Computed values

Compound, Space group, System, Theory, Result, measured
C₉H₁₄Cl₆N₂O₄, P2₁, -, DFT (LDA), calculated energy band gap 3.7 eV, -
W₂Mo₂CrN₅, P3m1, -, DFT (PBEsol), cell volume per atom 10 Å³ per atom, -
TiSn₃S₈, R3̄m, "(112̄0) biaxial strain, ε∥ = +2%, ε⊥ = 0", DFT (PBEsol), strain energy per atom 4.779 meV/atom; average of the two in-plane principal stresses (tension taken as positive) 1.938 GPa, -
K5CoSeO2, P4/mmm, -, DFT (PBEsol), C44 9.42 GPa; highest spin magnetic moment among all atomic sites 1.723 μ_B; Poisson's ratio (Hill) 0.287; vL (polycrystal) 4.139 km s⁻¹; vt (polycrystal) 2.262 km s⁻¹; Debye temperature from elastic constants 251.0 K, -
cubic aluminium nitride, F4̄3m, under +1.5% shear between [110] and [001], hybrid DFT (HSE06), calculated smallest valence-to-conduction band gap at the same k-point 5.528 eV; hole eff. mass (directional harmonic avg.) 0.652 m_0; strain energy per atom 1.427 meV/atom; shearing stress (τ) 2.941 GPa, "AlN (F-43m): smallest direct gap = 5.93 eV (film, spectroscopic ellipsometry)"
CoCu₆Al₇, P2/m, under biaxial strain of +1.5% in the (001) plane, hybrid DFT (HSE06), cell volume per atom 13 Å³ per atom, -
ScRhSnAl4, P4/mmm, -0.5% biaxial strain in the (100) plane, hybrid DFT (HSE06), calculated energy band gap 0.0 eV, -
In₃Ga₅Sb₅As₃, Pmm2, under biaxial strain of +1% in the (100) plane, PET-MAD-S 1.6 (machine-learned potential), strain energy per atom 1.758 meV/atom; average of the two in-plane principal stresses (tension taken as positive) 0.995 GPa, -
TiCo4Ge3, I4/mmm, -, DFT (r2SCAN), compression modulus 184 GPa, -
CoRuNi₁₆, C2/m, -, DFT (PBEsol), mean distance d_avg of the 12 nearest atoms from the Ni site 2.466 angstrom, -
Hf₃ZrO₈, P4̄2m, -, SCAN+rVV10, calculated energy band gap 5.0 eV, -
Ni₂Cu₅, C2/c, -, DFT (r2SCAN), calculated density 9.263 g cm⁻³; average nearest-neighbor distance 2.482 angstrom; unit cell dimension a 11.11 angstrom; lattice constant b 4.335 angstrom; lattice constant c 6.484 angstrom; lattice parameter β (conventional cell) 92.57 degrees, -